Computed values

1. ordered In0.5Ga0.5N (space group R-3m, no. 166), -2% isotropic strain within the (0001) plane: PBE+D3(BJ) computed band gap 0.6 eV [observed: In0.5Ga0.5N (alloy, wurtzite, P63mc): band gap = 1.75 eV (film, 295 K, optical absorption)]